Simulation summary

CaMg2Sb2 (#164), (0001) plane strained biaxially by -1.5%; DFT-PBEsol; lowest optical phonon at the zone centre (negative if imaginary) 79.63 cm⁻¹; mean electronic relative permittivity 10.69; long-wavelength refractive index (mean over directions) 3.270
Zn3InCrO6 (#160); PBE+U; volume 12 Å³ per atom
α-Bi; DFT-PBEsol; density of states within about 0.4 eV of the Fermi level 0.223 states/eV per atom
TiPdSi2 (Pmc21), -1% biaxial strain in the (100) plane; DFT-PBEsol; density of states within about 0.2 eV of the Fermi level 0.441 states/eV per atom; energy relative to the unstrained cell 1.744 meV/atom; mean in-plane stress, positive in tension -1.732 GPa
Li2Y (#227); SevenNet-l3i5 (machine-learned potential); volume 23 Å³ per atom
Y2AlN3 (#139); PET-OMat-S (machine-learned potential); bulk modulus 142 GPa
Pb2SnTiO6 (#25); GLLB-SC; calculated smallest direct gap 3.488 eV
Co2PtNiSi4 (#6), under +4.5% shear between [100] and [010]; MACE-MPA-0 (machine-learned potential); energy relative to the unstrained cell 8.653 meV/atom; shear stress 4.816 GPa
SiGe (#51), ε_[001] = +3.6%, uniaxial; GFN1-xTB (tight binding); energy relative to the unstrained cell 7.287 meV/atom; uniaxial stress, positive in tension 2.872 GPa
GeSnS2 (#99); HSE06@PBE; calculated smallest direct gap 0.833 eV
PdPt2Co3O6 (C2/m), at 16 GPa; DFT (LDA); calculated band gap 0.0 eV
Sn4S5Se3 (Cm); DFT (LDA); energy of formation -0.4 eV per atom
alpha-Li3N, (0001) plane strained biaxially by +0.5%; AM05; volume 12 Å³ per atom [observed: unstrained Li3N (P6/mmm): volume = 11.36 Å³/atom (diffraction)]
In2BAlN4 (#8); DFT-PBE; calculated band gap 0.7 eV
PtAg (#194); DFT-PBEsol; elastic Debye temperature 266.8 K
cubic PbVO3 (#221), FM; HSE03; net moment 0.2 μB per atom